First-principles data

r2SCAN run on PbCdTe2 (R-3m), (10-10) surface, 6.5 Å film finished: conduction band minimum below the vacuum level = 4.0 eV
PBE+D3(BJ) run on Na2Ge2Se5 (Cmcm), As substituting for Se (site 2 of 5), 1 in 20 (remark: doubtful: it includes the strain energy of another functional's geometry) finished: substitution energy = 1.9 eV
r2SCAN run on ZrS2 (No. 62) finished: volume per atom = 18 Å³/atom
PET-MAD-S 1.6 (machine-learned potential) run on CaAlAs (No. 156) finished: lowest zone-centre optic mode frequency (negative when imaginary) = 163.1 cm^-1
r2SCAN run on ordered AlP0.25As0.75 (No. 25), neutral P monovacancy, supercell size: 32 atoms finished: net spin magnetic moment per cell = 0.999 μB, highest spin moment of any atom = 0.095 μB
PBE run on In2AlSb2As (11-20) (No. 156), slab thickness = 4.4 Å finished: conduction band minimum below the vacuum level = 3.4 eV
PBE run on ordered Si0.5Ge0.4375Sn0.0625 (No. 8), neutral Si monovacancy (site 2 of 8), supercell size: 48 atoms (remark: doubtful) finished: net spin magnetic moment per cell = 0.219 μB, highest spin moment of any atom = 0.034 μB
LDA run on ZnO, (100) film, about 11 Å thick, with Cd for the outermost Zn finished: calculated Eg = 0.7 eV
PBEsol run on ordered Cd0.8Hg0.2Te (11-20) (No. 160), slab thickness = 4.6 Å finished: ionization potential (IP) = 5.3 eV
HSE06@PBE run on ordered Si2.25Ge0.75N4 (No. 1) finished: calculated largest gap near EF = 5.640 eV, calculated energy gap between occupied and unoccupied states = 5.640 eV
EAM (force field) run on AgCuAl3 (No. 156) finished: lowest zone-centre optic mode frequency (negative when imaginary) = 83.87 cm^-1
PET-OMat-S+D3(BJ) (machine-learned potential) run on Hg2Mg5ZnS4Se4 (No. 1) finished: volume per atom = 24 Å³/atom
BLYP run on ZrGeO4 (001) (No. 88), slab thickness = 5.3 Å finished: ionization potential (IP) = 7.3 eV
PBEsol run on WMo (Cmmm), (010) surface, 6.7 Å film finished: surface energy σ = 3.4 J/m²
PBEsol run on HgZn7S6Se2 (Cm), neutral Zn vacancy (site 5 of 7), 32-atom cell, from the pure elements (remark: doubtful: it includes the strain energy of another functional's geometry) finished: E_f = 3.5 eV
HSE06@PBE run on ordered Sn0.5Ge0.5O2 (010) (No. 14), slab thickness = 4.9 Å finished: calculated minimum direct energy gap = 2.790 eV
HSE06@PBE run on GaAl2P3 (P3m1) finished: calculated Eg = 2.3 eV
PBEsol run on Fe3Ni2 (C2/m), (100) surface, 5.7 Å film finished: average nearest-neighbor distance = 2.329 Å, geometric slab thickness excluding atomic radii = 4.324 Å, shortest nearest-neighbor distance = 2.278 Å
PBE run on Rb3PtO2 (No. 136) (remark: doubtful) finished: isotropic shear modulus μ (Hill approximation) = 9.52 GPa, Young's modulus (Voigt–Reuss–Hill average) = 25.56 GPa, c11 = 51.93 GPa, c12 = 35.14 GPa, c13 = 15.13 GPa, c33 = 29.66 GPa
LDA run on InSb finished: volume per atom = 33 Å³/atom; vs experiment: volume = 33.85 Å³/atom (diffraction)
WC run on Zn3Si2GeN6 (No. 12) finished: directional harmonic mean hole mass ⟨1/mh*⟩⁻¹ = 0.744 m₀
PBE+D3(BJ) run on NbWS4 (No. 51) (remark: doubtful) finished: density of states within about 0.4 eV of the Fermi energy = 0.431 states/eV per atom
PBE run on Au2InGa2 (0001) (No. 194), slab thickness = 19.7 Å finished: E_vac − EF = 4.0 eV
SevenNet-0 (machine-learned potential) run on wurtzite ZnTe (No. 186) finished: formation enthalpy = -0.5 eV atom⁻¹; vs experiment: ZnTe (F-43m): formation enthalpy = -28.5 kcal/mol (298 K)
PBE run on In3Al2As4Sb (010) (No. 8), slab thickness = 8.5 Å finished: calculated Eg = 1.1 eV
PET-OMat-S (machine-learned potential) run on fcc Ac finished: bulk modulus B = 21 GPa
PBE run on ordered Si0.5Ge0.5 (No. 44), In-on-Si substitution (site 1 of 3), 1 of 15 replaced (remark: doubtful: it includes the strain energy of another functional's geometry) finished: substitution energy = 1.0 eV
LDA run on SrAgAs (No. 194) finished: lattice constant a = 4.445 Å, lattice constant c = 8.166 Å, ρ_calc = 6.428 g cm⁻³, average nearest-neighbor distance = 2.804 Å, shortest nearest-neighbor distance = 2.566 Å; vs experiment: a = 4.529, c = 8.291 Å (diffraction)
PET-OMat-S (machine-learned potential) run on ZrTi4N5 (I4/m) (remark: without LO-TO splitting) finished: highest phonon wavenumber at q = 0 (without LO–TO splitting) = 591 cm^-1
SevenNet-0 (machine-learned potential) run on ScGe2SbS5 (No. 156), sheet, 1L nanosheet (remark: doubtful: it includes the strain energy of another functional's geometry) finished: formation enthalpy = -0.6 eV atom⁻¹
PBEsol run on YNbO4 (P21), (100) surface, 5.2 Å film finished: calculated minimum direct energy gap = 2.912 eV; vs experiment: bulk YNbO4 (C2/c): band gap = 4.4 eV (transmittance)
r2SCAN run on B-type Sc2O3 (C2/m), neutral O interstitial, 30-atom cell, O-rich (remark: doubtful: it includes the strain energy of another functional's geometry) finished: E_f = 1.3 eV